Computed values

* CoNi2Al in P4/mmm: MS-B86bl density of states within about 0.2 eV of the Fermi energy 0.549 states/eV per atom, Fermi velocity averaged over the Fermi surface 2.970 10⁵ m/s, spin polarisation of the electronic states near the Fermi level -63.08 %, maximum site-projected spin moment 1.662 Bohr magnetons
* Y2SbO2 in I4/mmm: optB88-vdW density of states within about 0.2 eV of the Fermi energy 0.136 states/eV per atom
* C5FeS5 in C2/c, at 6 GPa: r2SCAN+rVV10 electron effective mass m* 3.84 m_0
* Zr8Co6PdPt in P2/m: EAM (force field) atomic volume 17.1 Å3/atom
* CaCuBi in P4/nmm: PET-OMat-S (machine-learned potential) (remark: without LO-TO splitting) highest phonon wavenumber at q = 0 (without LO–TO splitting) 172 cm^-1
* BaNiSe2O8 in R-3: DFT-r2SCAN threshold energy for strong absorption (10 per micrometer) 4.479 eV, spectral reflectance at 589 nm 10.38 %, real refractive index (589 nm) 1.951, extinction coefficient at 589 nm 0.000, real refractive index (193 nm) 1.973, extinction coefficient at 193 nm 0.545
* MnO in Cm, at 8 GPa: DFT-PBEsol (remark: doubtful: it relaxed to a cell whose proportions differ from the given one's by over 8%) atomic volume 11.2 Å3/atom [experiment: MnO (Fm-3m) at ambient pressure: volume 11.02 Å³/atom (diffraction)]
* AuInS2 in P42/m, +0.5% biaxial strain in the (001) plane: CHGNet 0.3.0 (machine-learned potential) energy difference ΔE with respect to the unstrained lattice 0.051 meV per atom, average in-plane normal stress (+ tensile, − compressive) 0.046 GPa
* ZrTeS2 in Pm: rev-vdW-DF2 density of states within about 0.2 eV of the Fermi energy 0.172 states/eV per atom
* WTa5Ag2 in P-4m2: DFT-PBEsol (remark: without LO-TO splitting) highest phonon wavenumber at q = 0 (without LO–TO splitting) 219 cm^-1
* CsAu2As in Cmcm: DFT-r2SCAN atomic volume 33.5 Å3/atom
* Ni3CuAl4 in P2/m: DFT-r2SCAN crystal density 5.927 g/cm^3, mean distance to the closest neighbouring atom 2.467 angstrom, length of lattice vector a 4.112 angstrom, lattice parameter b 2.835 angstrom, lattice parameter c 8.472 angstrom, cell angle beta (conventional cell) 99.59 degrees